GGA-PBE predicts that TiTa2VC2 (#6) has a volume of 12.9 Å³ per atom.
SevenNet-0 (machine-learned potential) gives LaYAl2O6 (#155) (m/n superlattice, m = 1, n = 1) a volume of 10.8 Å³ per atom.
r²SCAN predicts that wurtzite mercury(II) sulfide has a volume of 26.2 Å³ per atom. In the lab, HgS (F-43m) shows a volume of 25.05 Å³/atom (diffraction).
GGA-PBEsol predicts that AlCdC2Ni6 (#123) (m/n superlattice, m = 1, n = 1) has a volume of 10.7 Å³ per atom.
GGA-PBEsol predicts that stannous telluride (#160) has a volume of 31.1 Å³ per atom. As measured, SnTe (Fm-3m) has a volume of 31.45 Å³/atom (diffraction).
PBE+D3(BJ) gives HfZrS2Se2 (P3m1) (1 + 1 superlattice) a volume of 23.0 Å³ per atom.
MACE-MPA-0 (machine-learned potential) predicts that YFeCuNi3 (P-6m2) has a volume of 14.2 Å³ per atom.
RPBE predicts that SnSiGe (Pmma) (1 + 1 superlattice) has a volume of 27.2 Å³ per atom.
GGA-PBEsol predicts that Ni2SnBi (#164) (m/n superlattice, m = 4, n = 4) has a volume of 17.8 Å³ per atom.
revPBE+D3(BJ) predicts that ordered Sr0.5Ca0.5 (#59) (m/n superlattice, m = 2, n = 2) has a volume of 46.2 Å³ per atom.
MACE-MPA-0 (machine-learned potential) predicts that AlInB2N4 (#156) (m/n superlattice, m = 1, n = 1) has a volume of 9.4 Å³ per atom.
PET-OMat-S (machine-learned potential) predicts that Ti2CuRuNi2Al2 (P4mm) (1 + 1 superlattice) has a volume of 13.5 Å³ per atom.